DFT results

Experiment gives Fe0.5Ni0.5 (alloy, Fm-3m) a saturation moment per atom of 1.65 μB (magnetisation). DFT (PBEsol) gives NiFe (Fmmm) a net magnetization of 1.6 μB per atom.